orthorhombic AuCuSn8(100) (space group C222), slab thickness = 13.3 Å by DFT (PBE) => computed E_gap 0.00 eV
Ca4SeS3O12 (space group Pm) by HSE06@PBE => computed E_gap 5.50 eV
ZnTe (zinc telluride) by PBE+D4 => atomic volume 28.2 Å3/atom; vs measured: volume = 28.08 Å³/atom (diffraction)
tetragonal NbRh(110) (space group P4/mmm), slab thickness = 6.0 Å by DFT (PBEsol) => E_surf 2.71 J/m²
trigonal In2GaAsSb2(11-20) (space group P3m1), slab thickness = 9.0 Å by DFT (PBE) => ionization potential 4.70 eV
monoclinic NaNCO (space group Cm) by DFT (PBE) => unit cell dimension a 6.378 Å, lattice constant b 3.683 Å, cell parameter along the c axis 5.492 Å, calculated density 1.815 g/cc, avg. NN distance r_NN 1.522 Å, Na–neighbour distance averaged over the 6 closest atoms 2.503 Å
orthorhombic TiTaNbMo3(010) (space group Cmm2), slab thickness = 6.8 Å by DFT-LDA => vacuum work function 4.93 eV
monoclinic Nb2O5 (niobium pentoxide) (space group P21/m) by MACE-MPA-0+D3(BJ) (machine-learned potential) => atomic volume 13.4 Å3/atom; vs measured: Nb2O5 (C2/c): volume = 11.91 Å³/atom (diffraction)